With DFT-LDA, we obtain for Pt1 Se4 W1 in P2/m an average DOS within approximately ±0.2 eV of the Fermi level of 0.525 states/eV per atom.
With rSCAN, we obtain for MnFePtNi in Pmmm an average DOS within approximately ±0.2 eV of the Fermi level of 0.528 states/eV per atom, a spin polarization near EF of -31.59 % and a largest atomic spin magnetic moment of 3.715 Bohr magnetons.
With DFT-LDA, we obtain for C1 N4 Ti3 V2 in R-3m (uniaxial strain ε = +2.4% along [11-20]) an average DOS within approximately ±0.2 eV of the Fermi level of 0.501 states/eV per atom, an energy difference ΔE with respect to the unstrained lattice of 7.491 meV atom⁻¹ and a σ (uniaxial, tension positive) of 11.48 GPa.
Calculations on Mo1 Ru6 W1 in P-6m2 (biaxially strained by +2% in the (0001) plane) with DFT (PBE) yield an average DOS within approximately ±0.2 eV of the Fermi level of 1.035 states/eV per atom.
Calculations on Cu1 In1 Na1 S3 in Imm2 with WC yield an average DOS within approximately ±0.2 eV of the Fermi level of 0.430 states/eV per atom.
Calculations on NaCl-type LaTe (biaxially strained by -1.5% in the (110) plane) with DFT (PBE) yield an average DOS within approximately ±0.2 eV of the Fermi level of 0.710 states/eV per atom and an average band velocity magnitude at EF of 6.197 10⁵ m/s.
Calculations on Hf1 N2 S1 Se1 in I-4m2 with PBE+SOC yield an average DOS within approximately ±0.2 eV of the Fermi level of 0.539 states/eV per atom.
Calculations on a sheet of VSe2 (+1% uniaxial strain along a shortest lattice vector) with DFT (PBEsol) (remark: not the ground state; doubtful) yield an average DOS within approximately ±0.2 eV of the Fermi level of 0.700 states/eV per atom, a spin polarization near EF of -11.46 % and a largest atomic spin magnetic moment of 0.305 Bohr magnetons.
Calculations on Hf2 N3 Ti1 in Immm with r2SCAN meta-GGA yield an average DOS within approximately ±0.2 eV of the Fermi level of 0.377 states/eV per atom.
Calculations on La3 Sc1 in Imm2 with DFT (PBEsol) (remark: doubtful: the average over energy may be far from the value at the Fermi level itself, and can even change the other way) yield an average DOS within approximately ±0.2 eV of the Fermi level of 1.718 states/eV per atom.
With r2SCAN meta-GGA, we obtain for L12 TaCo3 in Pm-3m (at 4.5 GPa) an average DOS within approximately ±0.2 eV of the Fermi level of 0.673 states/eV per atom and an average band velocity magnitude at EF of 3.061 10⁵ m/s.
Calculations on δ-Al3Pd2 with WC yield an average DOS within approximately ±0.2 eV of the Fermi level of 0.234 states/eV per atom.
With DFT (PBE), we obtain for Al2 La1 Zn2 in P-3m1 an average DOS within approximately ±0.2 eV of the Fermi level of 0.756 states/eV per atom, a free-carrier plasma energy averaged over all directions of 4.403 eV, an in-plane Drude plasma frequency of 4.360 eV, a Drude plasma frequency for light polarized along c of 4.487 eV, a direction-averaged resistivity scaling figure of merit (ρ0λ) of 12.58 10⁻¹⁶ Ω m² and an ab-plane ρ × λ of 13.34 10⁻¹⁶ Ω m².
With PBE+D3(BJ), we obtain for As4 Ga1 In2 Sb1 in I-4 an average DOS within approximately ±0.2 eV of the Fermi level of 0.260 states/eV per atom.
Calculations on CrFeBr4 in Cm with LAK yield an average DOS within approximately ±0.2 eV of the Fermi level of 0.554 states/eV per atom, a spin polarization near EF of -57.60 % and a largest atomic spin magnetic moment of 3.765 Bohr magnetons.
With AM05, we obtain for osbornite (TiN) an average DOS within approximately ±0.2 eV of the Fermi level of 0.401 states/eV per atom and an average band velocity magnitude at EF of 7.379 10⁵ m/s.
Calculations on α-Co in P63/mmc with revPBE yield an average DOS within approximately ±0.2 eV of the Fermi level of 0.905 states/eV per atom, a spin polarization near EF of -66.21 % and a largest atomic spin magnetic moment of 1.729 Bohr magnetons. Experimentally, it has an ordered moment of 1.71 μB (powder, for Co).
With LAK, we obtain for Co1 Ge1 Ni1 Si1 in Pmm2 (biaxially strained by -3% in the (100) plane) (remark: doubtful: the average over energy may be far from the value at the Fermi level itself, and can even change the other way) an average DOS within approximately ±0.2 eV of the Fermi level of 0.536 states/eV per atom.
Calculations on Co4 Mn5 Ni1 in P4/mmm with DFT (PBEsol) (remark: doubtful) yield an average DOS within approximately ±0.2 eV of the Fermi level of 0.853 states/eV per atom.
With PBE+D3(BJ), we obtain for S1 Se1 V1 in P3m1 (remark: doubtful) an average DOS within approximately ±0.2 eV of the Fermi level of 0.652 states/eV per atom and a largest atomic spin magnetic moment of 0.470 Bohr magnetons.
With DFT (PBEsol), we obtain for CoMo in P-6m2 an average DOS within approximately ±0.2 eV of the Fermi level of 1.143 states/eV per atom, an average band velocity magnitude at EF of 3.475 10⁵ m/s, a spin polarization near EF of -15.10 % and a largest atomic spin magnetic moment of 0.526 Bohr magnetons.
With DFT (PBEsol), we obtain for HfTiNb2Si4 in Pm (+0.75% biaxial strain in the (100) plane) an average DOS within approximately ±0.2 eV of the Fermi level of 0.499 states/eV per atom, an energy difference ΔE with respect to the unstrained lattice of 1.692 meV atom⁻¹ and an average in-plane stress (tensile positive) of 2.529 GPa.
With DFT (PBEsol), we obtain for Co1 Ni2 Pt1 Si4 in Pm an average DOS within approximately ±0.2 eV of the Fermi level of 0.287 states/eV per atom.
With DFT (PBE), we obtain for N5 Nb4 Ta1 in P-6m2 (biaxially strained by +1.5% in the (0001) plane) an average DOS within approximately ±0.2 eV of the Fermi level of 0.110 states/eV per atom.
Calculations on SrCo2As2 in I4/mmm with DFT (PBEsol) yield an average DOS within approximately ±0.2 eV of the Fermi level of 0.715 states/eV per atom, a spin polarization near EF of 28.90 % and a largest atomic spin magnetic moment of 0.432 Bohr magnetons.
With revTPSS, we obtain for NaCl-type SnAs an average DOS within approximately ±0.2 eV of the Fermi level of 0.322 states/eV per atom and an average band velocity magnitude at EF of 14.72 10⁵ m/s.
Calculations on Co3 Fe3 Mn2 in Pmmm (lattice fixed to that of Fe3Co3Pt2) with optB88-vdW yield an average DOS within approximately ±0.2 eV of the Fermi level of 1.538 states/eV per atom, a spin polarization near EF of -14.90 % and a largest atomic spin magnetic moment of 2.824 Bohr magnetons.
With DFT (PBE), we obtain for rock-salt SnC an average DOS within approximately ±0.2 eV of the Fermi level of 0.445 states/eV per atom and an average band velocity magnitude at EF of 6.600 10⁵ m/s.
Calculations on As3 Ge5 in Pm-3m with LDA+SOC (remark: doubtful) yield an average DOS within approximately ±0.2 eV of the Fermi level of 0.525 states/eV per atom.
With revTPSS, we obtain for Co1 Fe2 Si1 in P4/mmm an average DOS within approximately ±0.2 eV of the Fermi level of 0.741 states/eV per atom, an average band velocity magnitude at EF of 2.244 10⁵ m/s, a spin polarization near EF of -60.76 % and a largest atomic spin magnetic moment of 2.259 Bohr magnetons.
With PBEsol+D3(BJ), we obtain for Ag2 Au1 Sb1 in P-6m2 an average DOS within approximately ±0.2 eV of the Fermi level of 0.330 states/eV per atom.
Calculations on rock-salt InAs in Fm-3m with rSCAN yield an average DOS within approximately ±0.2 eV of the Fermi level of 0.536 states/eV per atom and an average band velocity magnitude at EF of 8.021 10⁵ m/s.